Computed values

Rb$_{6}$Au$_{2}$IBr$_{3}$ (C2, No. 5) was studied in HLE16, where its direction-averaged optical dielectric constant equals 2.358 and its directionally averaged long-wavelength refractive index equals 1.536.

RbMgCl$_{3}$ (rubidium magnesium chloride) (Pm-3m, No. 221) ((110) biaxial strain, ε = -0.5%) was studied in AK13, where its direction-averaged optical dielectric constant equals 2.390 and its directionally averaged long-wavelength refractive index equals 1.546.

CaS$_{3}$ (calcium trisulfide) (P-42$_{1}$m, No. 113) was studied in DFT-PBEsol, where its direction-averaged optical dielectric constant equals 8.315 and its directionally averaged long-wavelength refractive index equals 2.884.

Fr$_{2}$Na$_{3}$Br$_{5}$ (C2/m, No. 12) was studied in DFT-r2SCAN, where its direction-averaged optical dielectric constant equals 2.652 and its directionally averaged long-wavelength refractive index equals 1.628.

Mg2Cd3S5 (R3m) (at 2 GPa) was studied in r²SCAN+D4, where its direction-averaged optical dielectric constant equals 4.709, its directionally averaged long-wavelength refractive index equals 2.170 and its birefringence (n$_{e}$ − n$_{o}$) equals -0.011.

Na$_{3}$TaO$_{4}$ (sodium orthotantalate) (C2/m, No. 12) was studied in DFT-PBEsol, where its direction-averaged optical dielectric constant equals 3.584 and its directionally averaged long-wavelength refractive index equals 1.893.

Within DFT (LDA), CsTlGeCl$_{5}$Br (Imm2, No. 44) is found to have a direction-averaged optical dielectric constant of 3.600 and a directionally averaged long-wavelength refractive index of 1.897.

Within DFT-PBEsol, ordered ZnS$_{0.6}$Te$_{0.4}$ (C2, No. 5) is found to have a direction-averaged optical dielectric constant of 7.461 and a directionally averaged long-wavelength refractive index of 2.731.

RaMgPH (P3m1, No. 156) ((0001) biaxial strain, ε = -1%) was studied in AK13, where its direction-averaged optical dielectric constant equals 5.570, its directionally averaged long-wavelength refractive index equals 2.360 and its birefringence (n$_{e}$ − n$_{o}$) equals -0.047.

WN$_{2}$ (tungsten dinitride) (P-6m2, No. 187) was studied in DFT-PBEsol, where its direction-averaged optical dielectric constant equals 13.64 and its directionally averaged long-wavelength refractive index equals 3.694.

Within r²SCAN+D3(BJ)-ATM, La$_{2}$Hf$_{2}$O$_{7}$ (lanthanum hafnate) (C2/m, No. 12) is found to have a direction-averaged optical dielectric constant of 3.503 and a directionally averaged long-wavelength refractive index of 1.872.

Experiment gives unstrained Ga2Se3 (F-43m) a refractive index of 2.7 (Wemple-DiDomenico fit to the index from reflectance below the gap). Experiment gives unstrained Ga2Se3 (phase not stated) an electronic permittivity of 8.9. Within DFT-PBEsol, beta-gallium(III) selenide (Cc, No. 9) ((010) biaxial strain, ε = +1.5%) (remark: doubtful) is found to have a direction-averaged optical dielectric constant of 8.417 and a directionally averaged long-wavelength refractive index of 2.901.

ordered AlP$_{0.8}$As$_{0.2}$ (Imm2, No. 44) was studied in DFT-PBEsol (remark: doubtful), where its direction-averaged optical dielectric constant equals 8.562, its average lattice thermal conductivity at 300 K equals 38.14 W/mK, its Tr(κ$_{L}$)/3 at 300 K with zero isotopic mass variance equals 38.14 W/mK and its directionally averaged long-wavelength refractive index equals 2.926.

Experiment gives LiTaO3 (R3c) an electronic permittivity of 4.53 (single crystal, along c, 300 K, infrared reflectivity fit), a refractive index of 2.18 and a size of the birefringence of 0.006 (single crystal, at 589 nm). Within r²SCAN+D3(BJ)-ATM, ferroelectric lithium tantalate is found to have a direction-averaged optical dielectric constant of 4.637, a directionally averaged long-wavelength refractive index of 2.153 and a birefringence (n$_{e}$ − n$_{o}$) of 0.011.

Within DFT-PBEsol, CaMg$_{2}$AsBi (P3m1, No. 156) (remark: doubtful) is found to have a direction-averaged optical dielectric constant of 11.77, an average lattice thermal conductivity at 300 K of 2.958 W/mK, a phonon thermal conductivity perpendicular to the c-axis at 300 K of 2.876 W/mK, a κ$_{L}$ along the c axis at 300 K of 3.123 W/mK, a Tr(κ$_{L}$)/3 at 300 K with zero isotopic mass variance of 2.969 W/mK and a directionally averaged long-wavelength refractive index of 3.430.

GaAl$_{2}$BP$_{4}$ (R3m, No. 160) ((0001) biaxial strain, ε = +1.2%) was studied in DFT-PBEsol (remark: doubtful), where its direction-averaged optical dielectric constant equals 9.782 and its directionally averaged long-wavelength refractive index equals 3.128.

Li$_{2}$Al$_{2}$SeTe$_{3}$ (C2, No. 5) was studied in DFT-PBEsol, where its direction-averaged optical dielectric constant equals 6.087 and its directionally averaged long-wavelength refractive index equals 2.467.

Within r²SCAN+D3(BJ)-ATM, BaAu$_{2}$SiS$_{3}$Se (P1, No. 1) is found to have a direction-averaged optical dielectric constant of 5.864 and a directionally averaged long-wavelength refractive index of 2.422.

Ba$_{2}$CaSrNb$_{2}$O$_{9}$ (P-3m1, No. 164) was studied in r²SCAN+D3(BJ), where its direction-averaged optical dielectric constant equals 4.188, its directionally averaged long-wavelength refractive index equals 2.046 and its birefringence (n$_{e}$ − n$_{o}$) equals -0.085.

double perovskite MgLa$_{2}$GeO$_{6}$ (uniaxial [11-20] strain of +1%) was studied in DFT-PBEsol, where its direction-averaged optical dielectric constant equals 4.783 and its directionally averaged long-wavelength refractive index equals 2.187.

SiSe$_{2}$ (silicon diselenide) (P6$_{3}$22, No. 182) was studied in DFT-r2SCAN (remark: doubtful), where its direction-averaged optical dielectric constant equals 6.585 and its directionally averaged long-wavelength refractive index equals 2.566.

Within DFT-PBEsol, InGa$_{3}$Al$_{2}$P$_{6}$ (Pmm2, No. 25) (remark: doubtful) is found to have a direction-averaged optical dielectric constant of 9.979 and a directionally averaged long-wavelength refractive index of 3.159.

Within DFT-r2SCAN, Na3In3Se2S4 (C2/m) is found to have a direction-averaged optical dielectric constant of 5.729 and a directionally averaged long-wavelength refractive index of 2.394.

When HfSe2 (P-3m1) is measured, the electronic permittivity is 8.05 (in the basal plane, infrared reflectivity) and the refractive index is 2.84. HfSe$_{2}$ (hafnium diselenide) (P2$_{1}$/c, No. 14) was studied in r²SCAN+D3(BJ)-ATM (remark: doubtful), where its direction-averaged optical dielectric constant equals 11.69 and its directionally averaged long-wavelength refractive index equals 3.419.

In experiments on Al4CO4 (orthorhombic), the refractive index is 2.01 (at 589 nm, greatest principal value). Within DFT (LDA), Al4CO4 (Cmc21) is found to have a direction-averaged optical dielectric constant of 3.349 and a directionally averaged long-wavelength refractive index of 1.830.

Mg4SiGeO8 (P3m1) was studied in DFT-r2SCAN, where its direction-averaged optical dielectric constant equals 2.841, its directionally averaged long-wavelength refractive index equals 1.686 and its birefringence (n$_{e}$ − n$_{o}$) equals 0.044.

Within DFT-r2SCAN, K$_{2}$Rb$_{2}$SeTe (R3m, No. 160) is found to have a direction-averaged optical dielectric constant of 3.168, a directionally averaged long-wavelength refractive index of 1.780 and a birefringence (n$_{e}$ − n$_{o}$) of 0.000.

YAsS$_{2}$ (Cm, No. 8) was studied in DFT-PBEsol (remark: doubtful), where its direction-averaged optical dielectric constant equals 7.819 and its directionally averaged long-wavelength refractive index equals 2.796.

NaAgGa2Te4 (I-4) was studied in DFT-PBEsol (remark: doubtful), where its direction-averaged optical dielectric constant equals 9.369 and its directionally averaged long-wavelength refractive index equals 3.061.

Within DFT-r2SCAN, MgCu2HfTe4 (I-42m) (-1% biaxial strain in the (001) plane) (remark: doubtful) is found to have a direction-averaged optical dielectric constant of 8.716 and a directionally averaged long-wavelength refractive index of 2.952.

MgIn$_{2}$S$_{4}$ (magnesium indium sulfide) (I-42m, No. 121) was studied in AM05, where its direction-averaged optical dielectric constant equals 5.301, its directionally averaged long-wavelength refractive index equals 2.303 and its birefringence (n$_{e}$ − n$_{o}$) equals -0.097.

Within DFT-PBEsol, Ba$_{2}$In$_{2}$O$_{5}$ (barium indate) (P4/mmm, No. 123) (remark: doubtful) is found to have a direction-averaged optical dielectric constant of 5.316 and a directionally averaged long-wavelength refractive index of 2.306.